Simulation summary

| Compound | Symmetry | System | Theory | Result | lab value |
|---|---|---|---|---|---|
| TeSe5 | C2 | - | PBE+D3(BJ) | unit-cell parameter a 7.114 Å; length of lattice vector b 4.078 Å; cell parameter along the c axis 10.56 Å; interaxial angle β in the conventional cell 90.64 deg | - |
| Mg2Zn3O5 | C2/m | - | DFT-PBE | unit-cell parameter a 9.611 Å; length of lattice vector b 4.296 Å; cell parameter along the c axis 6.798 Å | - |
| Ta2SiGe | #44 | Sb-on-Si substitution, 1-in-8 replacement | DFT-PBE | unit-cell parameter a 3.236 Å; length of lattice vector b 8.097 Å; cell parameter along the c axis 5.153 Å; average nearest-neighbor distance at the 12-coordinate dopant site 2.962 Å; lattice volume change on a per-atom basis 1.744 % | - |
| GeSb2Se2Te2 | #160 | Mn-on-Sb substitution (next to 6 Se), 1-in-8 replacement | rev-vdW-DF2 | unit-cell parameter a 4.114 Å; cell parameter along the c axis 39.79 Å; average nearest-neighbor distance at the 6-coordinate dopant site 2.722 Å; lattice volume change on a per-atom basis -2.652 % | - |
| Ca2ZnN2 | I4/mmm | - | DFT-PBEsol | unit-cell parameter a 3.550 Å; cell parameter along the c axis 12.46 Å | a = 3.583, c = 12.658 Å (powder X-ray diffraction) |
| Al2TaNbO8 | #1 | - | DFT-PBE | unit-cell parameter a 3.801 Å; length of lattice vector b 6.417 Å; cell parameter along the c axis 6.523 Å | - |
| hafnium disulfide | - | two-dimensional (2D) nanosheet | DFT-PBEsol | unit-cell parameter a 3.596 Å; thickness excluding van der Waals radii 2.901 Å | - |
| SnPtS2Se2 | #156 | - | PBE+D3(BJ) | unit-cell parameter a 3.713 Å | - |